Calculated properties

Compound; Space group; System; Theory; Result; expt.
alpha-SeO2; -; -; SevenNet-0+D3(BJ) (machine-learned potential); atomic volume 14.7 A^3/atom; volume = 14.58 Å³/atom (139 K, diffraction)
MgVO3; #63; -3% biaxial strain in the (010) plane, other dimensions held; MACE-MPA-0 (machine-learned potential); "elastic strain energy 19.71 meV/atom; mean in-plane stress (negative in compression) -7.595 GPa"; -
Hg3Zn5S6Se2; #156; -; PET-MAD-S 1.6 (machine-learned potential); lowest zone-center optical phonon frequency (negative if imaginary) 14.42 cm⁻¹; -
In5P2N2Sb; #5; -; GAM; formation energy per atom 0.23 eV per atom; -
Ir2CoRuSi2; #156; -; PBEsol+DMFT; "largest persistent d-electron local moment in the paramagnet 0.496 Bohr magnetons; largest instantaneous d-shell magnetic moment 1.483 Bohr magnetons; quasiparticle mass enhancement 1.307"; -
Sb5BP6; C2/m; -; PBEsol; "density 5.315 g/cm^3; nearest-neighbor distance averaged over all atoms 2.428 Å; cell length a 22.03 Å; unit-cell edge length b 3.876 Å; cell length c 6.128 Å; β (conventional cell) 105.9 degrees"; -
ZnSiSbP; #24; -; vdW-DF3-opt2; atomic volume 23.0 A^3/atom; -
CdMoN2; #186; -; PET-MAD-S 1.6 (machine-learned potential); atomic volume 12.0 A^3/atom; -
Sc2Au2In3; C2/m; -; r2SCAN; formation energy per atom -0.55 eV per atom; -
AgHF2; #194; -; HSE06; electron band mass 0.59 m₀; -
CsGdO2; P63/mmc; +1.5% biaxial strain in the (0001) plane; PBEsol; lattice strain perpendicular to the (0001) planes -0.770 %; -
AgCu2SnSe4; #121; -; PBEsol; electronic density of states near the Fermi level (within about 0.2 eV) 0.521 states/eV per atom; -